## monoclinic Ba2 Ga1 O3 in C2/m
r2SCAN meta-GGA results
calculated direct gap Eg^dir: 2.23 eV

## orthorhombic Cs3 Sn4 Tl2 in Immm
HSE06 hybrid DFT results
calculated direct gap Eg^dir: 1.32 eV
calculated band gap including spin-orbit coupling: 1.20 eV

## triclinic Ni3 O5 V1 in P-1
r2SCAN+U results
calculated direct gap Eg^dir: 0.73 eV

## orthorhombic digallium trisulfide (Ga2S3) in C2221
r2SCAN+rVV10 results
calculated direct gap Eg^dir: 2.21 eV
experimental value: Ga2S3 (Cc): band gap = 3.2 eV

## triclinic As2 In4 S3 in P1
r2SCAN+rVV10 results
calculated direct gap Eg^dir: 1.21 eV

## cubic Cr1 K1 Se2 in Fd-3m
HSE06 hybrid DFT results
calculated direct gap Eg^dir: 1.66 eV

## Fe3O4 in I41/amd
r2SCAN+U results
calculated direct gap Eg^dir: 1.47 eV

## Si4SO10 in C2
HSE06 hybrid DFT results
calculated direct gap Eg^dir: 5.27 eV

## AgCuFe2Se4 in I-4
HSEsol results
calculated direct gap Eg^dir: 1.43 eV
calculated band gap including spin-orbit coupling: 1.34 eV
ρ: 5.59 g/cm³
energy relative to competing phases: 24 meV atom⁻¹

## tetragonal Al2 Be1 P4 Si1 in I-4
HSE06 hybrid DFT results
calculated direct gap Eg^dir: 1.98 eV

## orthorhombic tellurium(IV) oxide (TeO2) in Pbcn
HSE06 hybrid DFT results
calculated direct gap Eg^dir: 4.22 eV
experimental value: TeO2 (alpha-TeO2 (paratellurite), P41212): smallest direct gap = 3.79 eV (powder, diffuse reflectance spectroscopy)

## GeBr2 in Fd-3m
HSE06 hybrid DFT results
calculated direct gap Eg^dir: 3.44 eV

## monoclinic Fe9 O16 Ti3 in C2
r2SCAN+U results
calculated direct gap Eg^dir: 0.90 eV

## monoclinic Cd5 F5 H6 O7 Tl1 in Pm
HSE06 hybrid DFT results
calculated direct gap Eg^dir: 2.75 eV
calculated band gap including spin-orbit coupling: 2.75 eV

## rhombohedral Ba1 Na1 O14 Tc1 Ti4 V1 in R3
r2SCAN+U results
calculated direct gap Eg^dir: 0.92 eV

## ThZr2Se3S3 in C2/m
r2SCAN+rVV10 results
calculated direct gap Eg^dir: 1.53 eV

## RuO3 in P21
HSE06+D3 results
calculated direct gap Eg^dir: 1.75 eV
ρ: 4.41 g/cm³

## orthorhombic O5 Si2 Sn1 in Pna21
r2SCAN+rVV10 results
calculated direct gap Eg^dir: 3.73 eV

## HgNi3O4 in P-3m1
r2SCANh results
calculated direct gap Eg^dir: 1.42 eV
ρ: 8.55 g/cm³
energy relative to competing phases: 29 meV atom⁻¹

## TlFeTe2 in I-42d
HSE06 hybrid DFT results
calculated direct gap Eg^dir: 1.13 eV
calculated band gap including spin-orbit coupling: 0.90 eV
experimental value: TlFeTe2 (phase not stated): band gap = 0.42 eV (electrical conductivity vs temperature)

## Ba3CaGeN4 in P-1
r2SCAN meta-GGA results
calculated direct gap Eg^dir: 1.25 eV

## K2NiAs2 in Cmcm
r2SCAN+rVV10 results
calculated direct gap Eg^dir: 0.33 eV

## tetragonal Al2 Hf1 S5 in I41/amd
r2SCAN+rVV10 results
calculated direct gap Eg^dir: 1.01 eV

## monoclinic Bi1 Ge1 S4 in C2/c
r2SCAN+rVV10 results
calculated direct gap Eg^dir: 1.59 eV

## monoclinic Ba1 O6 Sc2 Zr1 in C2/m
HSE06 hybrid DFT results
calculated direct gap Eg^dir: 5.64 eV

## monoclinic S1 Sn1 Zn1 in P21
r2SCAN+rVV10 results
calculated direct gap Eg^dir: 0.21 eV

## Ag3GaSnO5 in P-1, no spin
r2SCAN+rVV10 results
calculated direct gap Eg^dir: 0.61 eV

## cubic La2 O7 Pa2 in Fd-3m
HSE06 hybrid DFT results
calculated direct gap Eg^dir: 1.04 eV

## monoclinic C1 F1 Ga1 O3 in P21/c
r2SCAN+rVV10 results
calculated direct gap Eg^dir: 5.12 eV

## rhombohedral bismuth indate (BiInO3) in R3c
HSE06 hybrid DFT results
calculated direct gap Eg^dir: 4.44 eV

## hexagonal iron cyanamide (FeCN2) in P63/mmc
HSE06 hybrid DFT results
calculated direct gap Eg^dir: 3.08 eV

## Cs2BaTiSe5 in Pnma
HSE06 hybrid DFT results
calculated direct gap Eg^dir: 2.21 eV
calculated band gap including spin-orbit coupling: 2.16 eV